Task: estimate the optB88-vdW result for Mg4Zn3 (No. 176).
Answer: density of states within about 0.4 eV of the Fermi level 0.306 states/eV per atom

Task: estimate the vdW-DF-C09 result for Ga4AlN2As3 (No. 8).
Answer: density of states within about 0.4 eV of the Fermi level 0.106 states/eV per atom

Q: What does DFT-HSE06 give for MgRh2Zn2 (No. 127)?
A: The density of states within about 0.2 eV of the Fermi level is 0.209 states/eV per atom.

Task: estimate the DFT-HSE06 result for a neutral Zn vacancy (site 1 of 5) in CdZn5S5Se (Cm) (36-atom cell).
Answer: theoretical widest gap near the Fermi level 2.566 eV and theoretical gap between filled and empty levels 0.000 eV

Q: What does SCAN give for Mg2Mo3O8 (No. 186) (remark: doubtful: it includes the strain energy of another functional's geometry)?
A: The energy of formation is -2.44 eV per atom.

Task: estimate the rVV10 result for NbWS2Se2 (No. 156).
Answer: density of states within about 0.4 eV of the Fermi level 0.399 states/eV per atom

Q: What does DFT-r2SCAN give for the (100) SrPdZnSn2 surface (No. 129) (film thickness 9.1 Å)?
A: The mean distance to the nearest neighbour is 2.824 Å, the distance between the film's outermost nuclei is 7.223 Å and the shortest distance between two atoms is 2.636 Å.

Task: estimate the DFT (LDA) result for Hf substituting for Ti in ZrTiMoIr (F-43m) (1 in 8) (remark: doubtful: it includes the strain energy of another functional's geometry).
Answer: substitution energy 0.03 eV

Task: estimate the r2SCAN+SOC result for Sr3PtPd8 (No. 12).
Answer: density of states within about 0.4 eV of the Fermi level 0.599 states/eV per atom

Q: What does DFT-HSE06 give for the (010) surface of In3AsS3 (Cm) (10.1 Å film)?
A: The surface energy is 0.38 J/m².

Q: What does optB88-vdW give for YPtSi (Pnma)?
A: The density of states within about 0.4 eV of the Fermi level is 0.411 states/eV per atom.

Q: What does DFT-HSE06 give for the (110) ordered Ba0.25Ca0.75Se surface (No. 123) (film thickness 15.3 Å)?
A: The theoretical smallest direct gap is 2.914 eV.

Task: estimate the DFT (LDA) result for the (100) MgAg2GeSe4 surface (No. 82) (film thickness 8.9 Å).
Answer: electron affinity 4.85 eV

Task: estimate the DFT-r2SCAN result for YSc2Al6 (No. 191).
Answer: density of states within about 0.2 eV of the Fermi level 0.355 states/eV per atom

Q: What does PET-OMat-S (machine-learned potential) give for V2CuGa (No. 11)?
A: The bulk modulus is 136 GPa.

Task: estimate the DFT (LDA) result for the point defect Mn_Sn (q = 0) in Zr6MnSn2 (No. 189) (27-atom supercell).
Answer: density of states within about 0.4 eV of the Fermi level 1.171 states/eV per atom, spin polarisation near the Fermi level 1.02 %, net spin moment of the cell 3.112 μB and largest spin moment on one atom 3.060 μB

Q: What does vdW-DF2 give for a sheet of ordered ZrSnS3.5Se0.5 (No. 6) (N = 2 layers) (remark: doubtful: the gap is so narrow that the bands may be inverted)?
A: The hole mass (harmonic mean over directions) is 0.418 m_e.

Q: What does r2SCAN+SOC give for the point defect Pb_Na in NaAg2AlF6 (No. 148) (sublattice concentration 1/4)?
A: The theoretical widest gap near the Fermi level is 2.778 eV and the theoretical gap between filled and empty levels is 0.000 eV.

Q: What does DFT-r2SCAN give for the (110) RuCoCu2 surface (No. 123) (film thickness 8.8 Å) (remark: doubtful)?
A: The surface energy is 2.04 J/m².

Q: What does PET-OMAD-S (machine-learned potential) give for the point defect Hf_Ca in CaTiNbIr2 (No. 119) (sublattice concentration 1/5)?
A: The substitution energy is 0.80 eV.

Q: What does HSE12s give for the (010) BeZnS2 surface (No. 31) (film thickness 14.5 Å)?
A: The theoretical smallest direct gap is 4.042 eV.

Q: What does HISS give for the (010) Tl2PdClBr3 surface (No. 38) (film thickness 15.2 Å)?
A: The electron affinity is 3.42 eV.

Q: What does vdW-DF give for CaRh2GaGe (No. 129) (remark: doubtful: it includes the strain energy of another functional's geometry)?
A: The energy of formation is -0.70 eV per atom.

Q: What does DFT-HSE06 give for mullite-type Bi2Fe4O9 (remark: not the ground state)?
A: The theoretical widest gap near the Fermi level is 2.808 eV, the theoretical gap between filled and empty levels is 2.808 eV and the largest spin moment on one atom is 4.256 μB.
When Bi2Fe4O9 (Pbam) is measured, the band gap is 2.1 eV (approximate value) and the ordered moment is 3.73 μB (single crystal, for Fe, 15 K, single-crystal neutron diffraction).

Q: What does DFT-PBEsol give for LuAlF6 (No. 225)?
A: The longitudinal speed of sound in a polycrystal is 6.192 km/s, the transverse speed of sound in a polycrystal is 3.238 km/s and the elastic Debye temperature is 434.0 K.

Q: What does DFT-PBEsol give for Sc6ZnCd4Si (Amm2)?
A: The energy of formation is -0.38 eV per atom.

Q: What does DFT-PBEsol give for V6CrOs4Ru (No. 44)?
A: The bulk modulus is 298 GPa.

Task: estimate the rVV10 result for a sheet of Hf2SnS6 (No. 162) (layer number N = 1).
Answer: electron affinity 5.99 eV

Task: estimate the HSE12s result for LaIrSn3 (No. 107).
Answer: density of states within about 0.2 eV of the Fermi level 0.268 states/eV per atom

Q: What does DFT-PBEsol give for the (100) PdCuIn4 surface (No. 97) (film thickness 13.2 Å)?
A: The work function is 4.15 eV.

Q: What does PBEsol+DMFT give for the (010) ordered W0.5Mo0.5Ge2 surface (No. 65) (film thickness 4.1 Å)?
A: The largest lasting moment of a d shell in the paramagnet is 0.385 μB, the largest instantaneous moment of a d shell is 1.807 μB and the mass enhancement of the quasiparticles is 1.099.

Task: estimate the DFT-HSE06 result for the (11-20) CsReCl6 surface (No. 148) (film thickness 9.3 Å).
Answer: net moment 0.25 μB per atom